First-principles data

[HSE06+D3(BJ)] ordered Mg0.5Zn0.5O [P3m1], (11-20) surface plane, film thickness 6.6 Å: computed minimum direct band gap = 3.824 eV [measured: Mg0.5Zn0.5O (alloy, P63mc): band gap = 4.5 eV (film)]
[GGA-PBE] ordered Sn2.5Ge0.5N4 [Pm] (remark: doubtful): directionally averaged hole effective mass (harmonic mean) = 2.658 m_0
[r2SCAN+SOC] β-WP2, S_{P} defect (4-fold site), substitution level 1/24 (remark: doubtful: it includes the strain energy of another functional's geometry): substitution energy = 0.30 eV
[r2SCAN+D3(BJ)-ATM] MoReS4 [Pm], sheet, 4 layers: mean density of states in a window of roughly ±0.2 eV centred on E_F = 0.502 states/eV per atom
[GGA-PBEsol] Te, (100)-oriented slab, thickness ≈ 11 Å, Se substituted for the outermost Te (remark: doubtful): mean density of states in a window of roughly ±0.2 eV centred on E_F = 0.459 states/eV per atom
[LDA (VWN)] Ti2Ag [I4/mmm], (001) surface plane, film thickness 11.8 Å: mean density of states in a window of roughly ±0.2 eV centred on E_F = 1.586 states/eV per atom
[GGA-PBEsol] MgSc2Al [Fm-3m], (110) surface plane, film thickness 4.9 Å: E_surf = 1.38 J/m2
[PBE+D3(BJ)] ZnTiO2Cl2 [Pmm2]: atomic volume = 16.7 Å^3/atom
[r²SCAN] NiCuSi [F-43m], (110) surface plane, film thickness 9.5 Å: mean density of states in a window of roughly ±0.2 eV centred on E_F = 0.445 states/eV per atom
[PET-OMat-S+D3(BJ) (machine-learned potential)] Sn3S5Se [P3m1], As substituting for S (site 5 of 5), 1 in 20: substitution energy = 1.84 eV
[PBE+D3(BJ)] GaS [P6_3mc], freestanding sheet, 1 monolayer: cleavage energy = 0.28 J/m2
[r²SCAN] Ca2Cu6P5 [I4/mmm]: mean density of states in a window of roughly ±0.4 eV centred on E_F = 0.188 states/eV per atom
[HSE06@PBE] GaN, (10-10) surface plane, film thickness 11.2 Å: computed band gap E_g = 2.64 eV [measured: bulk GaN (P63mc): band gap = 3.4 eV (bulk)]
[HSE] ordered Ga0.5Al0.5N [P3m1], neutral V_{Ga} defect (site 2 of 2), 32-atom supercell: computed largest spacing between adjacent energy levels near the Fermi level = 1.091 eV, computed ε(lowest unoccupied) − ε(highest occupied) = 0.889 eV, total magnetic moment per cell = 3 μB, highest spin magnetic moment among all atomic sites = 0.507 μB
[PET-MAD-S 1.6 (machine-learned potential)] Ga2CS [R3m], (11-20) surface plane, film thickness 3.5 Å: E_surf = 0.85 J/m2
[GGA-PBE] ZrO2 [P4_2/nmc], (100) surface plane, film thickness 3.6 Å: electron affinity χ = 2.74 eV [measured: ZrO2 (phase not stated): electron affinity = 2.5 eV]